Calculated properties

- Ge4Si3C [Cm], (010) surface, 3.8 Å film: DFT-PBEsol electron affinity 4.47 eV
- ZrTiCoSi2 [I-4m2], neutral Si-on-Ti antisite, 25-atom cell, from the pure elements: DFT-PBEsol formation energy 0.78 eV
- rhombohedral magnesium nickel oxide (MgNiO2) [R-3m], (11-20) slab, 7.5 Å film: DFT-PBE net magnetic moment 0.42 μB/atom
- trigonal vanadium cobalt nickel silicide (V3Co2NiSi3) [P3m1], manganese atom occupying a nickel lattice site, 1 in 4: MACE-MPA-0 (machine-learned potential) substitution energy 0.03 eV
- monoclinic cobalt nickel oxide (CoNiO4) [P2/m], nanosheet, 1 layer: PBE+D3(BJ) net magnetic moment 0.17 μB/atom
- hexagonal yttrium scandium boride (YSc3B8) [P6/mmm]: DFT-r2SCAN formation energy -0.81 eV/atom
- cubic CsHgCl3: PET-OMat-S (machine-learned potential) volume 31.5 Å³/atom; vs experiment: volume = 32.20 Å³/atom (diffraction)
- GeBi2Sb2Te7 [P3m1], neutral Te-on-Bi antisite (site 2 of 2), 36-atom cell: rVV10 calculated widest gap near the Fermi level 0.227 eV, calculated gap between filled and empty levels 0.000 eV